| Compound | Symmetry | System | Method | Result | expt. |
|---|---|---|---|---|---|
| ScIrIn5 | P4/mmm, tetragonal | (102)-oriented surface | r²SCAN | surface energy 0.86 J/m2 | - |
| Li2In2SiSe6 | Cc, monoclinic | - | HSE | calculated band gap 2.44 eV | band gap = 2.54 eV (powder) |
| Sc2BiO | P4/nmm, tetragonal | - | r²SCAN | volume 18.7 Å³/atom | - |
| Tb4ZnSi3 | Pmc2_1, orthorhombic | spin-paired calculation | r²SCAN | volume 22.4 Å³/atom | - |
| Mg3Pt | P6_3cm, hexagonal | - | r²SCAN | volume 18.8 Å³/atom | Mg3Pt (P63/mmc): volume = 18.87 Å³/atom (diffraction) |
| LaCuSb2 | P4/nmm, tetragonal | (101)-oriented surface | r²SCAN+rVV10 | work function 4.35 eV | - |
| YMoO3 | Pnma, orthorhombic | - | HSE | calculated band gap 2.62 eV | - |
| orthorhombic YVO3 | - | (100)-oriented surface, on: cation | r²SCAN+U | adsorption energy of CO on a metal or metalloid ion -0.81 eV | - |
| rock-salt CaO | Fm-3m | - | fully quasi-harmonic phonons in HSE06 (with r²SCAN's k-mesh correction) | mean linear thermal expansion at 300 K in the full quasi-harmonic approximation by HSE06 12.7 10⁻⁶/K | linear thermal expansion coefficient = 12.6 10⁻⁶/K (cubic) |
| LiMgRhGa | F-43m, cubic | - | r²SCAN | density 5.88 g/cm³; energy above competing phases -15 meV/atom; cohesive energy 3.42 eV/atom; states at Fermi level 0.38 per eV per atom | - |
| Ca3LaCr2Ti2O12 | P1 | - | r²SCAN+U | largest atomic moment 2.25 μB; magnetisation 0.00 T; lead of parallel spins over the best other order -11 meV per magnetic atom | - |
| SrAu2Se2 | I4_1/amd, tetragonal | (103)-oriented surface, against: water | r²SCAN | semilocal ionisation energy 5.12 eV; semilocal electron affinity 3.28 eV | - |
| Cu9Au5 | C2/m, monoclinic | - | r²SCAN | density 13.47 g/cm³; energy above competing phases 8 meV/atom; cohesive energy 3.75 eV/atom; states at Fermi level 0.27 per eV per atom | - |
| orthorhombic Al2Mo3O12 | - | - | r²SCAN+U | formation energy -2.37 eV/atom | - |
| cubic perovskite BaSnO3 | - | - | the study of doping limits (r²SCAN, against HSE06's band edges) | n-type doping limit below the conduction-band bottom -1.69 eV; p-type doping limit above the valence-band top 0.80 eV | - |
| VP2O7 | P21 | neutral V vacancy, V-rich | r²SCAN+U | formation energy 12.84 eV | - |